Simulation summary

gaseous InCl(NEt2)⁺, singlet, cation of: chloro(diethylamido)indium
functional: ωB97X-D3(BJ)
remark: the ion is at best metastable
In–Cl distance: 2.213 angstrom
In–N distance: 1.933 angstrom
angle between the In–Cl and In–N bonds: 175 °

polar orthorhombic (Pca21) ZrO2 with La on 6.25% of the cation sites and compensating vacancies on 1.56% of the O sites, with the dopants filling adjacent cation planes in turn, normal to the polar phase's b axis, stress-free, Zr30La2O63 cell, uniform polarization reversal with the polar and spacer layers swapping roles
functional: r²SCAN+rVV10
remark: this method missed its lab check; real films switch at far lower fields
intrinsic coercive field from max. dE/dP along the path, forward switching: 10.4 MV/cm
intrinsic switching field from the maximum slope of the energy path, backward: 7.9 MV/cm

amorphous InGaZnO4 (cooled at 270 K/ps), O atom (neighbours Ga at 1.82 Å (which has 3 O), Zn at 2.07 Å (4 O), Zn at 2.12 Å (5 O), In at 2.38 Å (6 O); 2.65 Å from the defect) at an O vacancy (charge +1; the missing O was bonded to 2 Ga and 1 Zn; nearest metals Ga at 1.8 Å, Ga at 2.0 Å, Zn at 2.5 Å, Zn at 3.1 Å and In at 3.3 Å)
functional: HSE06 on r²SCAN geometries
remark: not checked against measurements; a learned potential made the glass; this form is never the stable one in HSE06
contact hyperfine parameter for O-17: -34.9 MHz
¹⁷O hyperfine tensor eigenvalue closest to zero: -19.0 MHz
¹⁷O HFC tensor principal value of intermediate magnitude: -19.4 MHz
largest-magnitude principal value of the ¹⁷O hyperfine tensor: -66.1 MHz

SiBrI3(ads) → SiI3(ads) + Br(ads) on TiSi(210) (Si termination, b < c < a setting)
functional: optB88-vdW//rev-vdW-DF2
remark: the same calculation in rev-vdW-DF2 missed its lab check; an adsorbate has partly split; it probably has a faster way to split; no saddle was found on the path
maximum energy along the proposed reaction path, relative to the adsorbed reactant: 0.22 eV

the reaction Al(CH2CHCH2)(C2H5)2* → Al(CH2CHCH2)(C2H5)* + C2H5* on Al/Ni-terminated NiAl(110)
functional: harmonic transition-state theory on optB88-vdW//rev-vdW-DF2
remark: the same calculation in rev-vdW-DF2 missed its lab check on barriers
log10 of the forward rate constant in s⁻¹ at 200 °C: 8.1
log10 of the forward rate constant in s⁻¹ at 300 °C: 8.8
log10 of the forward rate constant in s⁻¹ at 400 °C: 9.3
base-10 logarithm of the per-site reverse rate constant in s⁻¹ at 300 °C and unit coverages: 8.1
log10 of the reactive sticking coefficient at 300 °C: 0.0

RhSi (Pnma), interstitial P
functional: r2SCAN meta-GGA
remark: not checked against measurements; a host atom left its site as it relaxed; may not be converged with the cell's size; may depend on the cell's size
E_f − E_f,min for P sites, Rh-rich limit bounded by zero native defect formation energy: 4.66 eV
E_f − E_f,min for P sites, Si-rich limit bounded by zero native defect formation energy: 1.56 eV
formation energy relative to the most stable P site, at the midpoint of the chemical potential range: 3.11 eV

B2 rhodium aluminide (Pm-3m, cubic)
functional: optB88-vdW//rev-vdW-DF2
formation enthalpy: -1.07 eV per atom
measured: formation enthalpy -212.7 kJ/mol (powder, direct synthesis calorimetry)

H-covered Ge(001)-2×1, reaction H* + H* → H2(g) (recombinative desorption) at neighbouring atoms of two dimers in one row (Ge-H and Ge-H), 2.56 nm² cell
functional: transition-state theory on rev-vdW-DF2//r²SCAN+rVV10
remark: r2SCAN+rVV10 missed its lab check on barriers
log₁₀ of the first-order rate constant for barrier crossing at 300 °C, in s⁻¹: 1.9
log₁₀ of the first-order rate constant for barrier crossing at 400 °C, in s⁻¹: 3.6
log₁₀ of the first-order rate constant for barrier crossing at 500 °C, in s⁻¹: 4.9